Task: estimate the DFT-PBEsol result for HfSnSi2O8 (No. 143) (pressurized to 4 GPa).
Answer: electron effective mass 0.89 m₀

Task: estimate the DFT-PBEsol result for Co3S4 (Fd-3m).
Answer: density of electronic states g(E) within roughly 0.4 eV on either side of the Fermi level 0.610 states/eV per atom

Task: estimate the PET-OMAD-S (machine-learned potential) result for LaAgPbSb (No. 129).
Answer: Voigt–Reuss–Hill shear modulus 17.69 GPa, polycrystalline Young's modulus (Hill) 48.18 GPa, second-order elastic constant C11 89.68 GPa, second-order elastic constant C12 54.16 GPa, second-order elastic constant C13 43.59 GPa and second-order elastic constant C33 69.37 GPa

Q: What does PET-OMat-S (machine-learned potential) give for Ga2AlSb3 (No. 156) (remark: without LO-TO splitting)?
A: The ω_max(Γ) is 311 cm⁻¹.

Q: What does PBE0@PBE give for β-Si3N4 (P63/m) (started as P63/m)?
A: The theoretical energy band gap is 6.42 eV.
Measurements on Si3N4 (amorphous) find a band gap of 5.0 eV (stoichiometric).

Task: estimate the GFN1-xTB (tight binding) result for Co3Ni2Si10 (No. 12) (uniaxially strained by -2% along [001]).
Answer: energy relative to the unstrained structure 2.603 meV atom⁻¹ and σ (uniaxial, tension positive) -2.939 GPa

Q: What does DFT-PBEsol give for B1 hafnium carbide?
A: The mean atomic volume is 12.3 Å3/atom.

Q: What does PBE+D3(BJ) give for V3ReS4Se4 (No. 187)?
A: The D_calc is 6.025 g/cm^3, the mean nearest-neighbour (NN) spacing is 2.409 angstrom, the lattice parameter a is 3.233 angstrom, the c is 23.84 angstrom and the average V-site bond length (6 nearest neighbors) is 2.432 angstrom.

Task: estimate the DFT-PBEsol result for Sn7Si (P3m1) (+1.5% biaxial strain in the (10-10) plane).
Answer: mean atomic volume 33.6 Å3/atom

Task: estimate the AM05 result for SiGa (I-4m2).
Answer: density of electronic states g(E) within roughly 0.2 eV on either side of the Fermi level 0.415 states/eV per atom and mean Fermi velocity ⟨v_F⟩ 11.94 10⁵ m/s

Q: What does optB88-vdW give for SnSi2Ge3 (No. 156) ((0001) biaxial strain, ε = +0.5%)?
A: The density of electronic states g(E) within roughly 0.2 eV on either side of the Fermi level is 0.035 states/eV per atom.

Task: estimate the DFT-r2SCAN result for bcc iron (No. 229).
Answer: net spin moment 2.72 μ_B/atom
In experiments on it, the saturation moment per atom is 2.2 μB (bulk).

Q: What does PET-OMat-S (machine-learned potential) give for Li2HfCoP2 (No. 115)?
A: The minimum optical phonon frequency ω_min at the Γ point (imaginary modes negative) is 123.1 cm⁻¹.

Q: What does GLLB-SC give for Si2GeO6 (C222)?
A: The electron effective mass is 0.60 m₀.

Task: estimate the DFT-PBEsol result for ilmenite-type lithium metaarsenate.
Answer: lattice parameter a 4.846 angstrom, c 14.22 angstrom, D_calc 4.473 g/cm^3 and mean nearest-neighbour (NN) spacing 1.871 angstrom
Experimentally, it has a = 4.808, c = 14.21 Å (trigonal). Experimentally, LiAsO3 (C2/c) has a density of 3.66 g/cm³ (single crystal, pycnometry).

Task: estimate the PET-OMAD-S (machine-learned potential) result for Hf5Zr2N7 (No. 12) (+2% biaxial strain parallel to (010), zero out-of-plane strain).
Answer: energy relative to the unstrained structure 16.19 meV atom⁻¹ and average in-plane stress (σ_xx + σ_yy)/2 (tensile > 0) 10.64 GPa

Q: What does PBEsol+SOC give for RuNiAl2 (No. 123) ((001) biaxial strain, ε = -1.6%)?
A: The density of electronic states g(E) within roughly 0.2 eV on either side of the Fermi level is 0.356 states/eV per atom and the mean Fermi velocity ⟨v_F⟩ is 5.263 10⁵ m/s.

Task: estimate the HSE06@PBE result for an atomically thin sheet of ordered AlTe0.5Se0.5 (remark: doubtful).
Answer: valence band maximum below the vacuum level 5.55 eV

Task: estimate the HSE06@PBE result for aluminum phosphate (No. 82).
Answer: theoretical energy band gap 7.67 eV
As measured, AlPO4 (phase not stated) has an optical gap of 8.1 eV.

Task: estimate the DFT-PBE result for CdHgZnSe3 (No. 44).
Answer: mean atomic volume 28.1 Å3/atom

Task: estimate the DFT-PBEsol result for ZrSn3O8 (No. 42) (pressurized to 3 GPa).
Answer: lattice parameter a 6.363 angstrom, b 14.63 angstrom, c 14.70 angstrom, D_calc 2.791 g/cm^3, mean nearest-neighbour (NN) spacing 1.907 angstrom and average Zr-site bond length (4 nearest neighbors) 1.918 angstrom

Q: What does DFT-PBEsol give for orthorhombic perovskite barium titanate (pressurized to 10 GPa)?
A: The mean electronic dielectric constant ε_∞ is 6.717 and the polarization-averaged long-wavelength refractive index is 2.592.
In experiments on BaTiO3 (P4mm) at ambient pressure, the electronic permittivity is 5.8 (from n squared). In experiments on BaTiO3 (orthorhombic, Amm2) at ambient pressure, the refractive index is 2.395 (at 589 nm, least principal value).

Task: estimate the PBE+D3(BJ) result for ordered In0.75Ga0.25Se0.5S0.5 (No. 156).
Answer: electron effective mass 0.11 m₀

Task: estimate the DFT-PBEsol result for Li2CoCl4 (No. 65) (uniaxially strained by +1% along [010]).
Answer: net spin moment 0.43 μ_B/atom
In the lab, unstrained Li2CoCl4 (Cmmm) shows a saturation moment per atom of 0.34 μB (powder, in a saturating field, 2.5 K, SQUID magnetisation at 70 kOe).